Calculations on NbAs in I41md (on the lattice of NbP) with DFT-PBEsol yield a bulk modulus of 268 GPa. Measurements on NbAs (tetragonal, I41md) find a bulk modulus of 180 GPa (high-pressure XRD).